Q: What does DFT-PBE give for HgZnS2 (11-20) (space group P3m1, no. 156) (t_film = 3.9 Å)?
A: The electron affinity is 3.7 eV.

Task: estimate the DFT-PBE result for In3Al2P3As2 (11-20) (space group R3m, no. 160) (t_film = 8.3 Å).
Answer: electron affinity 3.9 eV

Q: What does r²SCAN+rVV10 give for a sheet of WMoSeTe3 (space group P2_1/m, no. 11) (1 layer thick) (remark: doubtful)?
A: The electron affinity is 3.6 eV.

In experiments on ZnS (phase not stated), the electron affinity is 3.9 eV (300 K).
Task: estimate the DFT (r2SCAN) result for wurtzite zinc sulfide (10-10) (space group P6_3mc, no. 186) (t_film = 13.1 Å).
Answer: electron affinity 3.4 eV

Q: What does r²SCAN+rVV10 give for a sheet of germanium disulfide (space group P4_2/nmc, no. 137) (2-layer slab)?
A: The electron affinity is 4.3 eV.

Experimentally, GaP (cubic, F-43m) has an electron affinity of 4 eV.
Task: estimate the DFT-PBEsol result for wurtzite gallium phosphide (11-20) (space group P6_3mc, no. 186) (t_film = 5.7 Å).
Answer: electron affinity 4.6 eV

Q: What does DFT-PBEsol give for carbon (10-11) (space group R-3, no. 148) (13.4 Å thick hydrogen-passivated film)?
A: The electron affinity is 1.0 eV.

Q: What does revPBE+D3(BJ) give for the (100) surface of GaAl4P5 (space group Imm2) (3.9 Å film)?
A: The electron affinity is 3.6 eV.

Task: estimate the DFT-PBEsol result for β-platinum(II) iodide (001) (t_film = 10.0 Å).
Answer: electron affinity 5.2 eV

In the lab, TiO2 (rutile, P42/mnm) shows an electron affinity of 3.9 eV (approximate).
Task: estimate the DFT-PBE result for columbite titanium dioxide (010) (t_film = 8.2 Å).
Answer: electron affinity 4.5 eV

When Bi2Te3 (R-3m) is measured, the electron affinity is 5.2 eV.
Task: estimate the PBE+D3 result for a sheet of bismuth telluride (space group R-3m, no. 166) (1 layer thick).
Answer: electron affinity 4.2 eV

As measured, GaSe (phase not stated) has an electron affinity of 3.35 eV.
Q: What does DFT (LDA) give for a sheet of gallium selenide (space group C2/m, no. 12) (1 layer thick)?
A: The electron affinity is 3.8 eV.

Q: What does DFT-PBE give for a neutral Te vacancy (next to 1 Te and 2 Zr) in a sheet of ZrTe5 (36-atom cell) (remark: doubtful: the k-points may have missed a band edge, or a crossing of bands)?
A: The electron affinity is 4.5 eV.

Task: estimate the PBEsol0 result for a sheet of MgSn2GeO4 (space group Pm, no. 6) (1 layer thick) (remark: doubtful).
Answer: electron affinity 1.4 eV

Q: What does HSE06+D4 give for a neutral Cl vacancy in a sheet of LuInAsCl (36-atom cell) (remark: doubtful)?
A: The electron affinity is 3.0 eV.

In experiments on WS2 (R3m), the electron affinity is 3.62 eV (film, 1 layer, inverse photoemission with UPS).
Q: What does DFT (LDA) give for a sheet of tungsten disulfide (space group P6_3/mmc, no. 194) (2-layer slab)?
A: The electron affinity is 4.3 eV.